DFT results

YIn3N4 [C2/m]
functional: DFT (PBE)
atomic volume: 13.6 A^3/atom

Zr2CaPbO6 [Cmmm]
functional: DFT (PBE)
atomic volume: 14.0 A^3/atom

C16 NiZr2, -4.5% uniaxial strain along [100]
functional: DFT (r2SCAN)
atomic volume: 18.2 A^3/atom
observed: unstrained NiZr2 (I4/mcm): volume 18.47 Å³/atom (diffraction)

Ti2CaSrO6 [R3m]
functional: DFT (PBEsol)
atomic volume: 11.7 A^3/atom

ordered In0.4Ga0.6N [R3m]
functional: DFT (PBEsol)
atomic volume: 13.0 A^3/atom

ZrAl2PbO6 [I-42m], at 10 GPa
functional: DFT (PBEsol)
atomic volume: 9.9 A^3/atom

NaFeO2 [C2/m], +0.8% biaxial strain in the (100) plane
functional: SevenNet-l3i5 (machine-learned potential)
atomic volume: 11.1 A^3/atom
observed: unstrained NaFeO2 (Pna21): volume 13.60 Å³/atom (diffraction)

CuCa2SbO4 [P4/mmm], at 20 GPa
functional: MACE-MPA-0 (machine-learned potential)
atomic volume: 11.9 A^3/atom

GaBa2SbO6 [P4/mmm]
functional: DFT-LDA
atomic volume: 13.0 A^3/atom

GaAl2N3 [Immm], +1.6% uniaxial strain along [100]
functional: CHGNet 0.3.0+D3(BJ) (machine-learned potential)
atomic volume: 8.7 A^3/atom

YLa [P-6m2], +1.2% biaxial strain in the (0001) plane
functional: DFT (PBEsol)
atomic volume: 33.3 A^3/atom

Sn5Li13 [P-3m1], at 9 GPa
functional: DFT (PBEsol)
atomic volume: 14.4 A^3/atom
observed: Sn5Li13 (P-3m1) at ambient pressure: volume 18.20 Å³/atom (diffraction)